Relaxed structures from a DFT study of InGaZnO4 (R3m) with Si on 25% of the Zn sites (3.1×10²¹ cm⁻³); crystal with Ga and Zn in separate layers, periodic array of neutral dopants, at the undoped r2SCAN lattice

They can include metastable forms, forms that only their symmetry keeps from distorting, and reference structures, such as a clean host or a free molecule. Many lattices were held, and may come from another functional.

A doped cell (4 Ga, 4 In, 16 O, 1 Si and 3 Zn atoms), relaxed in r2SCAN on the undoped crystal's lattice:
28
Lattice="-3.3106 5.7342 0 6.6213 0 0 0 -3.8228 -8.5883" pbc="T T T"
O 0 -2.104 -7.987
O 3.311 -1.524 -8.036
O -1.424 1.32 -8.014
O 1.424 1.32 -8.014
Ga 3.311 -1.803 -6.158
Ga 0 -1.967 -6.082
O 1.588 -0.895 -6.106
O 5.033 -0.895 -6.106
O 3.311 1.794 -6.113
Ga -1.605 0.993 -6.018
Ga 1.605 0.993 -6.018
O 0 2.011 -5.853
O 3.311 3.723 -4.156
O 3.311 -1.817 -4.126
O 1.685 0.888 -4.058
O 4.936 0.888 -4.058
In 1.623 -1.029 -3.087
In 4.999 -1.029 -3.087
In 0 1.895 -3.125
In 3.311 1.837 -2.99
O -1.662 2.794 -2.054
O 1.662 2.794 -2.054
O 0 -0.088 -1.998
O 3.311 -0.105 -1.758
Si 0 4.823 -0.267
Zn -1.543 2.755 -0.078
Zn 1.543 2.755 -0.078
Zn 3.311 5.641 -0.041
